Calculated properties

According to GFN1-xTB (tight binding), a sheet of PtS2 (platinum disulphide) (+4.8% biaxial strain in its plane) (remark: without LO-TO splitting) has a maximum zone-center phonon frequency (no LO-TO splitting) of 303 cm-1.
At the PBE level, LaI3 (lanthanum(III) iodide) (#176) (remark: without LO-TO splitting) shows a maximum zone-center phonon frequency (no LO-TO splitting) of 119 cm-1.
According to r2SCAN, CoTi (#221) (remark: without LO-TO splitting) has a maximum zone-center phonon frequency (no LO-TO splitting) of 243 cm-1.
According to r²SCAN+D3(BJ)-ATM, CdI2-type hafnium(IV) sulfide (+1% uniaxial strain along [1-100]) (remark: without LO-TO splitting) has a maximum zone-center phonon frequency (no LO-TO splitting) of 332 cm-1. As measured, unstrained HfS2 (P-3m1) has a highest zone-centre phonon of 336 cm⁻¹ (single crystal, Raman scattering).
According to PET-MAD-S 1.6 (machine-learned potential), Sn2GeSi (#156) (remark: without LO-TO splitting) has a maximum zone-center phonon frequency (no LO-TO splitting) of 332 cm-1.
According to PBEsol, TiHfCN (#123) (+1% biaxial strain in the (001) plane) (remark: without LO-TO splitting) has a maximum zone-center phonon frequency (no LO-TO splitting) of 651 cm-1.
According to PBE, ZrSnTe (#129) (on the lattice of ZrGeTe) (remark: without LO-TO splitting) has a maximum zone-center phonon frequency (no LO-TO splitting) of 241 cm-1.
At the LDA level, hcp palladium (#194) (remark: without LO-TO splitting) shows a maximum zone-center phonon frequency (no LO-TO splitting) of 233 cm-1.
According to SevenNet-l3i5 (machine-learned potential), KNaMgF4 (#107) (remark: without LO-TO splitting) has a maximum zone-center phonon frequency (no LO-TO splitting) of 494 cm-1.
According to PBEsol, rock-salt LaS (Fm-3m) (remark: without LO-TO splitting) has a maximum zone-center phonon frequency (no LO-TO splitting) of 268 cm-1.
At the PBE level, YIn2N3 (#164) (on the lattice of YSc2N3) (remark: without LO-TO splitting) shows a maximum zone-center phonon frequency (no LO-TO splitting) of 606 cm-1.
At the PET-MAD-S 1.6 (machine-learned potential) level, TiNb5N6 (#187) (remark: without LO-TO splitting) shows a maximum zone-center phonon frequency (no LO-TO splitting) of 674 cm-1.
According to MACE-MPA-0 (machine-learned potential), hcp metallic rhodium (remark: without LO-TO splitting) has a maximum zone-center phonon frequency (no LO-TO splitting) of 222 cm-1.
According to PBEsol+D3(BJ), LiBeAs (P4/nmm) (+1.5% biaxial strain in the (110) plane) (remark: without LO-TO splitting) has a maximum zone-center phonon frequency (no LO-TO splitting) of 580 cm-1.
At the PBE level, ε-iron monosilicide (+2.4% uniaxial strain along [001]) (remark: without LO-TO splitting) shows a maximum zone-center phonon frequency (no LO-TO splitting) of 462 cm-1. Experiment gives unstrained FeSi (cubic B20, P213) a highest zone-centre phonon of 454 cm⁻¹ (single crystal, 4 K, far-infrared reflectivity).
According to r²SCAN+D4, InAlAsSb (P3m1) (remark: without LO-TO splitting) has a maximum zone-center phonon frequency (no LO-TO splitting) of 349 cm-1.
According to PBE, TiPtSi (#216) (remark: without LO-TO splitting) has a maximum zone-center phonon frequency (no LO-TO splitting) of 283 cm-1.
At the PBE+D3(BJ) level, tetragonal bismuthyl chloride (-1% uniaxial strain along [001]) (remark: without LO-TO splitting) shows a maximum zone-center phonon frequency (no LO-TO splitting) of 463 cm-1.
According to PBE, B4SbAs2P (#111) (remark: without LO-TO splitting) has a maximum zone-center phonon frequency (no LO-TO splitting) of 742 cm-1.
According to GFN1-xTB (tight binding), Al2PAs (#160) (remark: without LO-TO splitting) has a maximum zone-center phonon frequency (no LO-TO splitting) of 393 cm-1.
According to PET-OMat-S (machine-learned potential), MoGe3 (#223) (remark: without LO-TO splitting) has a maximum zone-center phonon frequency (no LO-TO splitting) of 289 cm-1.
According to EAM (force field), TaW4 (#12) (remark: without LO-TO splitting) has a maximum zone-center phonon frequency (no LO-TO splitting) of 218 cm-1.
At the PBEsol level, HfTiC2 (#123) (remark: without LO-TO splitting) shows a maximum zone-center phonon frequency (no LO-TO splitting) of 655 cm-1.
According to SevenNet-0 (machine-learned potential), ReFe2Si (#225) (remark: without LO-TO splitting) has a maximum zone-center phonon frequency (no LO-TO splitting) of 233 cm-1.
At the MACE-MPA-0 (machine-learned potential) level, KBiHf2O6 (#123) (remark: without LO-TO splitting) shows a maximum zone-center phonon frequency (no LO-TO splitting) of 772 cm-1.
At the PBE level, cubic mercury(II) telluride (#216) (remark: without LO-TO splitting) shows a maximum zone-center phonon frequency (no LO-TO splitting) of 98 cm-1. As measured, HgTe (zinc blende, F-43m) has a highest zone-centre phonon of 116 cm⁻¹ (film, 1.5 K, resonant Raman scattering).
According to PBEsol, wurtzite AlAs (P63mc) (+3% shear strain between [0001] and [11-20]) (remark: without LO-TO splitting) has a maximum zone-center phonon frequency (no LO-TO splitting) of 357 cm-1. Experimentally, unstrained AlAs (zinc blende, F-43m) has a highest zone-centre phonon of 363 cm⁻¹ (Raman).
According to LDA, CdZnTe2 (#156) (remark: without LO-TO splitting) has a maximum zone-center phonon frequency (no LO-TO splitting) of 183 cm-1.
According to r²SCAN+rVV10, 1T-TiSe2 (P-3m1) (-1.2% biaxial strain in the (0001) plane) (remark: without LO-TO splitting) has a maximum zone-center phonon frequency (no LO-TO splitting) of 313 cm-1.
According to RPBE, Cu3Mg2CdAs4 (P-42m) (remark: without LO-TO splitting) has a maximum zone-center phonon frequency (no LO-TO splitting) of 267 cm-1.
According to r2SCAN, LaB6 (lanthanum hexaboride) (#221) (at 6 GPa) (remark: without LO-TO splitting) has a maximum zone-center phonon frequency (no LO-TO splitting) of 1324 cm-1. As measured, LaB6 (Pm-3m) at ambient pressure has a highest zone-centre phonon of 1256 cm⁻¹ (single crystal, A1g mode, highest of the Raman-active modes, Raman scattering).
According to SevenNet-l3i5 (machine-learned potential), Cr2CoTl (#225) (remark: without LO-TO splitting) has a maximum zone-center phonon frequency (no LO-TO splitting) of 231 cm-1.